With r²SCAN+rVV10, we obtain for ZrTiGe2Si2(1 1 0) (space group F222, no. 22) (4.3 Å film) a near-Fermi-level density of states (DOS, window half-width ≈ 0.2 eV) of 0.450 states/eV per atom.
With PET-MAD-S 1.6 (machine-learned potential), we obtain for a neutral vacancy on the molybdenum sublattice in ordered W0.6Mo0.4Si2 (space group C2/m, no. 12) (30-atom cell, from the pure elements) an E_f of 4.18 eV.
Calculations on a neutral vacancy on the scandium sublattice (site 1 of 2) in YSc2InN4 (space group I-4m2, no. 119) (under -0.75% of biaxial strain in the (001) plane, 40-atom cell) with HSE06 yield a calculated width of the largest electronic gap close to EF of 1.472 eV and a calculated HOMO-LUMO energy gap ΔEHL of 0.000 eV.
Calculations on a tin atom occupying an antimony lattice site in InGaAsSb (space group P3m1, no. 156) (under +0.5% of biaxial strain in the (0001) plane (on the ordered crystal's own axes), 11.1% Sn) with PBE yield a lattice parameter a of 4.393 Å, a lattice parameter c of 7.277 Å, a mean dopant–neighbour distance over the 4 closest atoms of 2.745 Å and a volumetric strain based on volume per atom of 0.408 %.
With r²SCAN, we obtain for a neutral O vacancy (3-fold site) in MgV2O6 (space group C2/m) (27-atom cell) a net spin magnetisation per cell of 2 μB and a largest atomic spin magnetic moment of 1.530 μB.
With PBE+D3(BJ), we obtain for Re3WS4Se4 (space group R3m) an average volume per atom of 18.1 Å^3/atom.
Calculations on ordered In0.5Ga0.5Sb(0 1 0) (space group Cm, no. 8) (14.1 Å film) with PBEsol yield an average nearest-neighbor distance ⟨dNN⟩ of 2.857 Å, a separation of the film's two opposite outermost atomic planes of 11.98 Å and a minimum interatomic distance of 2.766 Å.
Calculations on the (11-20) surface of GaAlPSb (space group R3m) (6.2 Å film) with PBE yield an E_vac − E_CBM of 4.84 eV.
Calculations on a (001) slab of ZrPt (about 8 Å thick, with Si for the outermost Pt) with PBEsol yield a near-Fermi-level density of states (DOS, window half-width ≈ 0.2 eV) of 0.878 states/eV per atom.
With PBE, we obtain for the (11-20) surface of GaAlN2 (space group R3m) (7.8 Å film) a VBM depth below vacuum of 5.64 eV.
In the lab, PbTe (Fm-3m) shows a volume of 33.73 Å³/atom (diffraction). With PBEsol, we obtain for rock-salt PbTe an average volume per atom of 33.4 Å^3/atom.
Calculations on a titanium atom occupying a hafnium lattice site in L12 HfRh3 (1 in 8) with r²SCAN yield a lattice parameter a of 3.905 Å, a mean dopant–neighbour distance over the 12 closest atoms of 2.723 Å and a volumetric strain based on volume per atom of -0.862 %.
Calculations on Si substituting for As in CdGePAs (space group R3m) (1 in 7) with PET-OMat-S (machine-learned potential) yield an energy of substitution of 0.97 eV.
With HSE06, we obtain for HfC (space group P63mc, no. 186) a calculated HOMO-LUMO energy gap ΔEHL of 0.134 eV.
Calculations on the (111) surface of diamond cubic Si (space group Fd-3m) (15.7 Å film, hydrogen-capped) with HSEsol yield an E_vac − E_CBM of 3.71 eV.
With PBEsol+D3, we obtain for ordered Ga0.5Al0.5Sb(11-20) (space group R3m, no. 160) (6.6 Å film) an E_vac − E_CBM of 4.61 eV.